First-principles data

With PET-OMat-S (machine-learned potential), we obtain for CsSnF3 (Pm-3m) an average volume per atom of 22.2 Å3/atom. In experiments on CsSnF3 (P21/c), the volume is 22.72 Å³/atom (296 K, diffraction). With PET-OMat-S+D3(BJ) (machine-learned potential), we obtain for HfTiO4 (P21) (-1.5% biaxial strain in the (001) plane) an average volume per atom of 10.4 Å3/atom. With PBE, we obtain for hexagonal zirconium cadmium aluminum carbide (Zr4CdAlC2) (P-6m2) an average volume per atom of 17.9 Å3/atom. Calculations on Sn5SSeTe3 (I4mm) with PBE yield an average volume per atom of 30.8 Å3/atom. With PBE+D3(BJ), we obtain for GaIn2SbAs2 (I-4m2) an average volume per atom of 28.6 Å3/atom. With r2SCAN, we obtain for Ir (P63/mmc) an average volume per atom of 14.2 Å3/atom. Measurements on Ir (Fm-3m) find a volume of 14.15 Å³/atom (diffraction). Calculations on cubic Mn-Co compound MnCo (Pm-3m) (+3% (111) biaxial strain) with PBEsol yield an average volume per atom of 11.6 Å3/atom. With PBEsol, we obtain for tetragonal scandium nickel oxide (ScNiO3) (P4mm) (under 1.5 GPa pressure) an average volume per atom of 10.3 Å3/atom. With rev-vdW-DF2, we obtain for monoclinic ordered GeSe0.25S0.75 (Pm) an average volume per atom of 21.5 Å3/atom. With PBEsol, we obtain for rocksalt indium monoselenide (Fm-3m) an average volume per atom of 24.4 Å3/atom. Calculations on orthorhombic ordered PbS0.25Se0.75 (Pmm2) (initial structure: Pm) with GFN1-xTB (tight binding) yield an average volume per atom of 25.8 Å3/atom. With MACE-MPA-0 (machine-learned potential), we obtain for Fe2PtNi (C2/m) an average volume per atom of 12.9 Å3/atom. Calculations on κ-Co3AlC (Pm-3m) with PBEsol yield an average volume per atom of 10.0 Å3/atom. Calculations on HfZr2O6 (Immm) (at 16 GPa) with PBEsol yield an average volume per atom of 10.2 Å3/atom. Calculations on monoclinic zirconium palladium cobalt silicide (ZrPdCo2Si4) (Pm) (under 8 GPa pressure) with PET-MAD-S 1.6 (machine-learned potential) yield an average volume per atom of 13.1 Å3/atom. Calculations on tetragonal strontium hafnium titanium oxide (Sr2HfTiO6) (I4/m) (-1.5% (001) biaxial strain) with vdW-DF2 yield an average volume per atom of 13.4 Å3/atom.